Calculated properties

1. ideal β-cristobalite silicon(IV) oxide, +4.5% [111] uniaxial strain: non-SCC DFTB (tight binding) cell volume per atom 17 Å³ per atom; vs measured: unstrained SiO2 (Fd-3m): volume 15.04 Å³/atom (diffraction)
2. SnSi4C5 in Cm: PET-OMat-S (machine-learned potential) bulk modulus B 184 GPa
3. Sc2BiSb in P-6m2: r2SCAN meta-GGA D(E) averaged from about 0.4 eV below to about 0.4 eV above E$_{F}$ 0.219 states/eV per atom, E − E(P3m1 order, 25% unlike pairs) 0.119 meV per atom
4. C$_{5}$N$_{4}$ in R3c, biaxial ε$_{∥}$ = +2%, (11-20) plane: r2SCAN+D3(BJ) calculated bandgap 6.2 eV
5. KPrS$_{2}$ in R-3m, biaxial ε$_{∥}$ = -0.8%, (0001) plane: r2SCAN meta-GGA (remark: doubtful: the cells may be in different spin or electronic states, so their differences needn't come from the stated change) D(E) averaged from about 0.2 eV below to about 0.2 eV above E$_{F}$ 2.091 states/eV per atom, average band velocity magnitude at E$_{F}$ 0.440 10⁵ m/s
6. Mg$_{2}$CoPN$_{4}$ in I-42m: MS-B86bl maximum site-projected spin moment 2.551 μ_B
7. MoIr3Co2 in P-6m2, on the lattice of MoCu3Co2: r2SCAN meta-GGA average nearest-neighbour interatomic distance 2.562 Å, Ir-site bond length averaged over the 12 nearest neighbours 2.591 Å
8. FeCo$_{3}$Ni$_{3}$ in Cm: DFT (PBEsol) cell volume per atom 11 Å³ per atom
9. TiPt2Si6 in P-3m1: DFT (PBEsol) cell volume per atom 16 Å³ per atom
10. Nb$_{2}$RuPt$_{3}$Si$_{4}$ in P-4m2, at 15 GPa: MS-PBEl cell volume per atom 14 Å³ per atom
11. Pt$_{3}$Ag$_{5}$ in Cmmm, under +4.5% shear between [100] and [010]: r2SCAN meta-GGA average nearest-neighbour interatomic distance 2.786 Å, min. Pt–1NN distance 2.764 Å, maximum distance from Pt to its first-shell neighbors 2.968 Å
12. Mg2SnGe2O8 in C2/m: SevenNet-0 (machine-learned potential) ΔE$_{f}$ -2.0 eV per atom
13. Ba$_{3}$SrTa$_{2}$O$_{9}$ in P-3m1: SevenNet-l3i5 (machine-learned potential) cell volume per atom 16 Å³ per atom; vs measured: Ba3SrTa2O9 (P63/mmc): volume 16.34 Å³/atom (diffraction)
14. YGaO$_{3}$ in Pm-3m, constrained to the LaGaO$_{3}$ lattice: BEEF-vdW hole conductivity effective mass (directional harmonic mean) 0.841 m₀
15. C4H6N2S2Sn in Pmmn, at 3 GPa: HSE06+D3 maximum distance from S to its first-shell neighbors 1.590 Å, (V − V$_{0}$)/V$_{0}$ -15.43 %
16. La$_{2}$Ni$_{2}$O$_{5}$ in C2/c, at 2 GPa: r2SCAN meta-GGA net magnetization 0.2 μB/atom
17. C$_{6}$N$_{6}$O$_{3}$ in P2$_{1}$/c, at 6 GPa: HSEsol calculated bandgap 4.6 eV
18. MnCr$_{2}$SiSe$_{6}$ in R3, biaxial ε$_{∥}$ = +2%, (0001) plane: PBEsol+DMFT maximum long-time d-shell magnetic moment in the paramagnetic phase 4.383 μ_B, largest instantaneous d-shell magnetic moment 4.436 μ_B
19. Nb$_{2}$RuIrO$_{8}$ in Imm2, biaxial ε$_{∥}$ = +1.5%, (001) plane: r2SCAN+SOC net magnetization 0.1 μB/atom
20. CrAs$_{2}$Se$_{6}$ in R3, biaxial ε$_{∥}$ = +2.4%, (0001) plane: r2SCAN+rVV10 cell volume per atom 27 Å³ per atom
21. CdHgS$_{2}$ in P4/mmm: DFT-LDA D(E) averaged from about 0.2 eV below to about 0.2 eV above E$_{F}$ 0.273 states/eV per atom, average band velocity magnitude at E$_{F}$ 5.953 10⁵ m/s, Hill shear modulus 36.43 GPa, VRH Young's modulus 96.60 GPa, single-crystal elastic constant C11 139.8 GPa, single-crystal elastic constant C12 79.01 GPa
22. Co$_{2}$Cu$_{5}$Al in R-3m, +1.5% [0001] uniaxial strain: SOGGA net magnetization 0.4 μB/atom
23. Sc$_{4}$RhAg$_{3}$ in P4/mmm: PBEsol+DMFT maximum long-time d-shell magnetic moment in the paramagnetic phase 0.074 μ_B, largest instantaneous d-shell magnetic moment 1.181 μ_B, mass enhancement factor 1.019
24. Pb$_{4}$Hg$_{3}$S$_{6}$Se in R3m, constrained to the Cd$_{4}$Hg$_{3}$S$_{6}$Se lattice: HSE06 hybrid DFT calculated bandgap 0.5 eV
25. Ca$_{3}$Ag$_{2}$Zn$_{2}$P$_{4}$ in P-3m1: PET-OMat-S (machine-learned potential) (remark: without LO-TO splitting) ω$_{max}$(Γ) 288 cm⁻¹
26. Cd$_{2}$Zn$_{3}$S$_{2}$Te$_{3}$ in R3m: PET-OMat-S+D3(BJ) (machine-learned potential) ΔE$_{f}$ -0.5 eV per atom
27. TiNb$_{4}$C$_{4}$ in I4/m, +1% [110] uniaxial strain: HLE17 D(E) averaged from about 0.2 eV below to about 0.2 eV above E$_{F}$ 0.477 states/eV per atom
28. Sn5Se5S in Cm: DFT-LDA D(E) averaged from about 0.4 eV below to about 0.4 eV above E$_{F}$ 0.399 states/eV per atom
29. SrGe$_{2}$Te$_{3}$ in Immm: r2SCAN meta-GGA (remark: without LO-TO splitting) ω$_{max}$(Γ) 188 cm⁻¹
30. Ti3GaC in Pm-3m: HSEsol+SOC lowest optical-branch frequency at the BZ center (negative for an imaginary mode) 172.0 cm⁻¹
31. PtZn$_{8}$ in I4/mmm: PET-OMAD-S (machine-learned potential) cell volume per atom 14 Å³ per atom
32. V2SnO6 in C2/c: HSE06 hybrid DFT calculated E$_{g}$^dir 0.873 eV